Simulation summary

We ran r²SCAN+rVV10 on Ga2GePo (space group I-42d) and found that its DOS at E_F with SOC is 0.00 per eV per atom. When AlTi4S8 (space group F-43m, No. 216) is calculated with r2SCAN, the normalized volume derivative of the magnetic moment, (V/M)(dM/dV) is 1.05 and the inverse volume compressibility is 70.9 GPa. We ran r²SCAN+rVV10 on K3AcPu2S6 (space group C2/m, No. 12) and found that its energy above the convex hull is 9 meV atom⁻¹, its cohesion energy is 4.74 eV per atom, its crystallographic density D_x is 5.04 g/cm³ and its formation energy per atom including spin-orbit coupling is -2.023 eV per atom. We ran r2SCAN on Hf6Ni2N (space group C2/m, No. 12) and found that its bulk resistivity times mean free path along the axis where the product is largest is 33.2 ×10⁻¹⁶ Ω m². We ran r2SCAN on K4NaPu3O12 (space group Im-3m) and found that its mean atomic volume is 15.5 Å³ per atom. When TaOI2Br (space group C2/m) is calculated with r²SCAN+rVV10, the Ta–O nearest-neighbor distance is 1.93 angstrom, the Ta–Br nearest-neighbor distance is 2.44 angstrom and the Ta–I nearest-neighbor distance is 2.66 angstrom. Experimentally, Ho3CrB7 (Cmcm) has a volume of 11.37 Å³/atom (diffraction). We ran r2SCAN on Ho3CrB7 (space group Cmcm, No. 63) and found that its mean atomic volume is 11.4 Å³ per atom. When ZrRhGe (space group Pnma, No. 62) is calculated with r2SCAN, the shear modulus μ is 86.6 GPa, the E-modulus is 223 GPa, the lateral contraction ratio ν is 0.29, the crystallographic density D_x is 8.84 g/cm³, the inverse volume compressibility is 178 GPa and the elastic anisotropy (universal index) is 0.15. When V2Co (space group P42/mnm) is calculated with r2SCAN, the mean atomic volume is 12.1 Å³ per atom. We ran r²SCAN+U on Ba3YFe2O8 (space group P-3m1, No. 164) and found that its Y-site V_zz is -5.64 ×10²¹ V/m², its yttrium electric field gradient (EFG) asymmetry parameter is 0.00, its Fe-site V_zz is -6.37 ×10²¹ V/m² and its iron electric field gradient (EFG) asymmetry parameter is 0.00. We ran r2SCAN on NbVCP (space group P-6m2) and found that its Nb-site V_zz is 1.58 ×10²¹ V/m², its niobium electric field gradient (EFG) asymmetry parameter is 0.00, its magnitude of C_Q(Nb) is 12.3 MHz, its highest zero-field quadrupole resonance frequency of the Nb nuclei is 2.04 MHz, its V-site V_zz is 0.08 ×10²¹ V/m² and its vanadium electric field gradient (EFG) asymmetry parameter is 0.00. When K2SrCeO4 (space group P2/m, No. 10) is calculated with r2SCAN, the K 3p PDOS per atom integrated over occupied states is 6.0, the DOS-weighted average of E − E_VBM over occupied K 3p states is -12.42 eV, the Ce 5d PDOS per atom integrated over occupied states is 1.5, the DOS-weighted average of E − E_VBM over occupied Ce 5d states is -1.74 eV, the Ce 4f PDOS per atom integrated over occupied states is 0.9 and the DOS-weighted average of E − E_VBM over occupied Ce 4f states is -0.64 eV.